First-principles data

* Ir2Zr2Ca in I4/mmm, +1.5% (001) biaxial strain: PET-OMAD-S (machine-learned potential) frequency of the lowest Γ-point optical mode (negative values denote imaginary frequencies) 100.8 1/cm
* AgAuCuLa in R3m: DFT-HSE06 formation energy -0.38 eV/atom
* Al4Se3S2 in C2/m: DFT-r2SCAN frequency of the lowest Γ-point optical mode (negative values denote imaginary frequencies) 100.8 1/cm
* VIr3 in Pm-3m: RPA@PBEsol (remark: doubtful: it includes the strain energy of another functional's geometry) formation energy -0.51 eV/atom
* Hf6TeSe3 in Amm2, +1.5% biaxial strain in the (001) plane: rVV10 volume 23.5 Å3/atom
* Li3PTe4 in P-43m: DFT-PBEsol volume 38.2 Å3/atom
* weberite-type TaLa3O7, uniaxial [100] strain of +1%, laterally clamped: evGW0@r2SCAN computed E_g 5.76 eV [lab value: unstrained TaLa3O7 (orthorhombic weberite, Cmcm): band gap 4.6 eV]
* GaRh2CaSi in I4mm: PET-OMat-S (machine-learned potential) G_H 50.94 GPa, Hill Young's modulus E_H 130.5 GPa, elastic stiffness c11 163.8 GPa, elastic stiffness c12 68.55 GPa, elastic stiffness c13 72.06 GPa, elastic stiffness c33 140.5 GPa
* Nowotny–Juza ZnLiAs: DD-r2SCANH computed E_g 1.61 eV [lab value: band gap 1.51 eV (300 K, optical absorption edge)]
* LiNbO3-type MgSiO3, at a pressure of 3 GPa: DFT-HSE06 computed E_g 7.71 eV [lab value: MgSiO3 (enstatite, Pbca) at ambient pressure: band gap 8.8 eV (300 K, normal-incidence specular reflectance)]
* AlAuS2 in Pccm: DFT (LDA) CBM effective mass 0.27 m_0
* WY6O12 in R-3, -1.5% (11-20) biaxial strain: DFT-PBEsol ε(0) 21.9
* GaHf2Ti in P4/mmm: PET-OMat-S (machine-learned potential) frequency of the lowest Γ-point optical mode (negative values denote imaginary frequencies) 125.6 1/cm
* half-Heusler PtHfGe, +2.4% biaxial strain in (111), no Poisson relaxation: DFT (LDA) computed direct band gap 0.602 eV
* NbTaHfC2 in C2: mBEEF density of electronic states g(E) within roughly 0.4 eV on either side of the Fermi level 0.300 states/eV per atom
* AuLi2As in Cmcm: rSCAN (remark: doubtful: it includes the strain energy of another functional's geometry) formation energy -0.65 eV/atom
* SnGe8Si3 in P3m1: PET-OMAD-S (machine-learned potential) (remark: without LO-TO splitting) highest phonon wavenumber at q = 0 (without LO–TO splitting) 380 1/cm
* Zn2Cd2CaTe5 in Imm2: PET-OMat-S (machine-learned potential) (remark: without LO-TO splitting) highest phonon wavenumber at q = 0 (without LO–TO splitting) 229 1/cm
* BaB2SiS6 in P1: HLE17 (remark: doubtful) hole effective mass (harmonic mean over directions) 3.398 m_0
* Si2CGe in P3m1: DFT-PBEsol volume 15.0 Å3/atom
* Sr2AuO2I in R-3m: DFT-PBEsol ε(0) 8.8
* Hg3ZnS4 in I-42m: DFT-HSE06 computed E_g 0.97 eV
* MnSr2O3 in Immm: DFT-r2SCAN frequency of the lowest Γ-point optical mode (negative values denote imaginary frequencies) 125.2 1/cm
* Sc2Ru2Al in Immm, +0.8% biaxial strain in the (001) plane: PET-OMat-S (machine-learned potential) volume 18.0 Å3/atom